At the r²SCAN+rVV10 level, Bi2 O4 Sr1 (space group R-3m, rhombohedral) shows a layer ionisation energy of 4.75 eV, a layer electron affinity of 1.46 eV, a layer thickness between outermost nuclei of 6.23 Å, a layer strain when freed of -0.2 %, a layer spacing in the crystal of 9.81 Å and a shortest contact between layers of 3.63 Å. According to r2SCAN, the (01-12) surface of BaGdO2 (space group R-3m) (ending in half a plane of BaGd over O) has a tensile surface stress averaged over directions of 0.3 N/m. According to r2SCAN, Cu1 Dy2 Ge4 O12 (space group P-1, triclinic) has a volume of 13.2 Å³ per atom. In experiments on it, the volume is 13.24 Å³/atom (diffraction). At the r2SCAN level, the (100) facet of CaFe2O4-type BaLa2O4 (a half-occupied layer of Ba termination above O) shows a calculated gap at face of 2.77 eV. According to r²SCAN with HSE06 band edges, N on O's site in Bi2Si3O9 (space group P63/m) (site 12i at 0.08 0.66 0.61) has an emission width at 300 K (electron capture at charge 0) of 0.75 eV. At the r²SCAN+U level, the (10-11) facet of B4 Bi1 Cr3 O12 (space group R32, rhombohedral) (O termination above O and B, from the bulk band edges) shows an ionization energy of 6.44 eV. At the r²SCAN+U level, the (110) facet of Fe1 K3 O3 (space group C2/m, monoclinic) (O termination above K) shows a surface energy of 0.47 J/m². At the r²SCAN with HSE06 band edges level, the point defect V(Ga) in Ag1 Cu1 Ga2 Se4 (space group I-4, tetragonal) (2d position, fractional coordinates 0, 0.5, 0.75) (remark: further charges may be stable) shows a unpaired electrons (charge -1) of 2, a unpaired electrons (charge -2) of 1 and a unpaired electrons (charge -3) of 0.00. According to HSE06, the (10-14) facet of Al1 Fe1 La2 O6 (space group R-3, rhombohedral) (2 O termination above La2FeAlO2, from the bulk band edges) has an electron affinity of 3.24 eV. According to r2SCAN, a random alloy of Mg2Ge0.886Si0.114 (space group Fm-3m) has a mixing energy of 0.0 meV/atom, an interaction parameter of 0.000 eV per shared site, a density of 2.99 g/cm³ and a volume above Vegard's law of 0.0 %. At the r2SCAN level, diffusion of O-site S via O vacancies in germania (α-quartz, q = +2) (remark: this method missed its lab check) shows a migration barrier (along [0 0 1]) of 2.82 eV. According to r²SCAN with HSE06 band edges, the point defect Cr(Mg) in H6 Mg1 Sr2 (space group P-3m1, trigonal) has a unpaired electrons (charge +4) of 0.00, a unpaired electrons (charge +1) of 3 and a unpaired electrons (charge -1) of 5. At the r²SCAN with HSE06 band edges level, the point defect V(B) in B4 Ba1 Bi2 O10 (space group P21/c, monoclinic) (at (0.2, 0.13, 0.66) on a 4e lattice site) (remark: further charges may be stable) shows a transition level above valence band (-1/-3) of 2.15 eV and a transition level below conduction band (-1/-3) of 2.55 eV. At the r²SCAN+U level, the (0001) surface of ilmenite NiTiO3 (space group R-3) (ending in Ni over 3 O) shows a calculated gap at face of 2.71 eV. At the HSE06 level, the Si(Y)–Zr(Y) pair in C-type yttria shows a binding energy (positive if they attract) (Fermi level at the host's own trapped hole's level) of -0.24 eV, a binding energy (positive if they attract) (Fermi level at mid-gap) of -0.07 eV and a binding energy (positive if they attract) (between neutral defects) of 1.33 eV. At the r2SCAN level, the (010) facet of B6 Dy2 Ni3 (space group Cmmm, orthorhombic) (a half-occupied layer of Dy termination above 2 B) shows a work function of 2.69 eV. According to r²SCAN with HSE06 band edges, F on O's site in KS2O3 (space group Cc) (site 4a at 0.12 0.06 0.44, in the growth that favours it most) has a formation energy with Fermi level at valence band top (charge +1) of -0.56 eV, a formation energy with Fermi level at valence band top (charge 0) of 1.41 eV and a formation energy with Fermi level at valence band top (charge -1) of 3.98 eV. According to HSE06, the Ga(Si)–Cu(i) pair in alpha-quartz silica (space group P3221, trigonal) (remark: the host may rearrange around Ga_Si–Cu_i(-2); the host may rearrange around Cu_i(-1)) has a binding energy (positive if they attract) (Ga_Si(-1) + Cu_i(-1) → Ga_Si–Cu_i(-2)) of -0.23 eV. At the r²SCAN with HSE06 band edges level, the point defect In(Cu) in B1 Cu2 In1 Se4 (space group I-4, tetragonal) (multiplicity 2, Wyckoff letter c, fractional position 0, 0.5, 0.25) shows a zero phonon line (hole capture at charge +1) of 1.00 eV, a relaxation energy (hole capture at charge +1) of 0.29 eV, a mean phonon energy (hole capture at charge +1) of 27 meV, a lower bound on the Huang Rhys factor (hole capture at charge +1) of 10.5, a classical barrier to nonradiative capture (hole capture at charge +1) of 0.45 eV and an emission peak if radiative (hole capture at charge +1) of 0.72 eV. At the r²SCAN+U level, the (010) facet of F1 Fe1 O3 Se1 (space group P21/c, monoclinic) (F (out of O2F) termination above a half-occupied layer of Fe, Se, O, O2F, 2 O (out of O2F) and O) shows a surface energy of 0.69 J/m². At the r²SCAN with HSE06 band edges level, the point defect V(As) in zinc diarsenide (space group P21/c, monoclinic) (4e position (0.39, 0.58, 0.72), grown under conditions most conducive to this defect) (remark: further charges may be stable) shows a formation energy with Fermi level in mid gap of 1.90 eV. At the r²SCAN+rVV10 with HSE06 band edges level, the point defect F(Te) in Ge2 Se1 Te1 (space group R3m, rhombohedral) (in the growth limit that most favours this defect) shows a formation energy with Fermi level at valence band top (charge +1) of 1.76 eV, a formation energy with Fermi level at valence band top (charge 0) of 1.05 eV and a formation energy with Fermi level at valence band top (charge -1) of 1.07 eV. According to r²SCAN with HSE06 band edges, Sb on Te's site in Cu10Te4S13 (space group Cm) (site 2a at 0.21 0 0.53) has a transition level above valence band (0/-1) of 0.07 eV and a transition level below conduction band (0/-1) of 1.18 eV. At the HSE06 level, the (10-10) facet of potassium hexafluorogermanate (space group P-3m1, trigonal) (K termination above F, from the bulk band edges) shows an ionization energy of 9.00 eV.